First-principles data

## rhombohedral Ac₂CuFeO₆ (No. 148)
r2SCAN+U results
net magnetic moment μ: 0.30 μB/atom

## orthorhombic CsNiPO₄ (No. 33)
r2SCAN+U results
net magnetic moment μ: 0.00 μB/atom

## trigonal CsYZn₂Po₄ (No. 164)
r²SCAN results
net magnetic moment μ: 0.00 μB/atom

## olivine-type NaGdGeO₄
r2SCAN+rVV10 results
remark: the magnetic order is undecided
net magnetic moment μ: 0.00 μB/atom
lab value: saturation moment per atom = 1.01 μB (polycrystal, in a saturating field, 0.4 K, saturation magnetisation in fields up to 7 T)

## monoclinic KCoO₂ (No. 15)
r2SCAN+U results
net magnetic moment μ: 0.00 μB/atom

## monoclinic Cs₂SnOSe₂ (No. 12)
r2SCAN+rVV10 results
net magnetic moment μ: 0.00 μB/atom

## triclinic Li₁₇Cr₇O₂₄ (No. 1)
r²SCAN results
remark: the magnetic order is undecided
net magnetic moment μ: 0.23 μB/atom

## orthorhombic GdClF₂ (No. 63)
r²SCAN results
remark: the magnetic order is undecided
net magnetic moment μ: 1.75 μB/atom

## Cu3SiBS5 (P1)
r2SCAN+rVV10 results
net magnetic moment μ: 0.00 μB/atom

## monoclinic Ni₄BeAs (No. 11)
PBE results
net magnetic moment μ: 0.00 μB/atom

## LuTiO3 (Pnma)
r²SCAN results
net magnetic moment μ: 0.20 μB/atom

## orthorhombic Li₃AlS₃ (No. 20)
r2SCAN+rVV10 results
net magnetic moment μ: 0.00 μB/atom

## trigonal SrBe₂(PO₄)₂ (No. 150)
r²SCAN results
net magnetic moment μ: 0.00 μB/atom

## monoclinic Cs₂Nb₃Cl₉ (No. 12)
r2SCAN+rVV10 results
net magnetic moment μ: 0.00 μB/atom

## tetragonal Ba₂AcTaO₆ (No. 87)
r²SCAN results
net magnetic moment μ: 0.00 μB/atom

## RbVMo2O8 (P-3m1)
r2SCAN+U results
net magnetic moment μ: 0.00 μB/atom

## rhombohedral Na₄CuAs₂ (No. 166)
PBE results
net magnetic moment μ: 0.00 μB/atom

## monoclinic Fe₅V₃O₁₂ (No. 5)
r2SCAN+U results
net magnetic moment μ: 0.15 μB/atom

## monoclinic NaAu₂P₃ (No. 15)
r2SCAN+rVV10 results
net magnetic moment μ: 0.00 μB/atom

## monoclinic Gd₂LuRhS₆ (No. 14)
r²SCAN results
remark: the magnetic order is undecided
net magnetic moment μ: 0.00 μB/atom

## Ho5In3 (I4/mcm)
r²SCAN results
remark: 4f moments left out
net magnetic moment μ: 0.00 μB/atom

## CsNaPtS2 (Cmc21)
r2SCAN+rVV10 results
net magnetic moment μ: 0.00 μB/atom

## Sr2MgPoO6 (R3)
r²SCAN results
net magnetic moment μ: 0.00 μB/atom

## orthorhombic Mg₆SiSb₂Te (No. 65)
PBE results
net magnetic moment μ: 0.00 μB/atom

## tetragonal CaAuI (No. 129)
vdW-DF-cx results
net magnetic moment μ: 0.00 μB/atom

## C4O2N4S2 (C2/m)
PBE+D3 results
net magnetic moment μ: 0.00 μB/atom

## orthorhombic UCr₂B₆ (No. 71)
r²SCAN results
net magnetic moment μ: 0.00 μB/atom

## trigonal Ti₃Fe₈Al (No. 156)
r²SCAN results
net magnetic moment μ: 1.18 μB/atom

## CuPt-ordered GaAs₀.₅P₀.₅
r²SCAN results
net magnetic moment μ: 0.00 μB/atom

## tetragonal NaCuTe (No. 129)
PBE results
net magnetic moment μ: 0.00 μB/atom

## RbCd4S4Br (P3m1)
r²SCAN results
net magnetic moment μ: 0.00 μB/atom

## orthorhombic K₂AuAs (No. 63)
PBE results
net magnetic moment μ: 0.00 μB/atom